Calculated properties

r²SCAN predicts that Cu2PtLiTi8 (space group No. 12) has a density of 6.330 g/cm^3, a mean NN distance of 2.706 angstrom, a cell length a of 8.417 angstrom, a b-axis length of 8.432 angstrom, a unit-cell parameter c of 5.663 angstrom and a β (conventional cell) of 111.7 degrees.
r2SCAN+D3(BJ)-ATM predicts that SiS2 (space group No. 154) (at p = 4.5 GPa) has a static εr of 8.7.
r²SCAN predicts that cubic antiperovskite PbCa3O has a cell length a of 4.837 angstrom, a density of 5.040 g/cm^3, a mean NN distance of 2.619 angstrom and an average bond length from Pb to its 12 closest atoms of 3.420 angstrom. In the lab, it shows a = 4.847 Å (antiperovskite).
HSE gives Ba2ZnO3 (space group Immm) (on the lattice of Sr2ZnO3) a computed energy gap of 1.67 eV.
r2SCAN+rVV10 gives Ni3S (space group Cmcm) (+4.5% biaxial strain in the (001) plane) a cell volume per atom of 11.5 Å³ per atom.
GGA-PBEsol gives CdPd2Ti (space group No. 123) a formation energy of -0.52 eV/atom.
GGA-PBEsol predicts that HfTiN2O (space group I4mm) (-1.6% biaxial strain in the (110) plane) (remark: without LO-TO splitting) has an ω_max(Γ) of 854 cm^-1.
HSEsol gives ordered In0.75Ga0.25P0.25Sb0.75 (space group No. 6) a computed energy gap of 0.00 eV.
vdW-DF3-opt2 gives LaRh2NiB (space group P4/mmm) a cell volume per atom of 14.8 Å³ per atom.
optB86b-vdW gives Au4Ti (space group No. 139) a N(E) within ~0.2 eV of EF of 0.511 states/eV per atom.
HSE predicts that AuYSi (space group No. 186) has a cell volume per atom of 20.3 Å³ per atom. When AuYSi (P63mc) is measured, the volume is 20.03 Å³/atom (diffraction).
HSE predicts that Ra2AuInO4 (space group P4/mmm) (+1.5% biaxial strain in the (110) plane) has a computed lowest direct bandgap of 2.726 eV, a strain-induced change in total energy of 4.571 meV per atom and a mean biaxial stress (tension positive) of 2.508 GPa.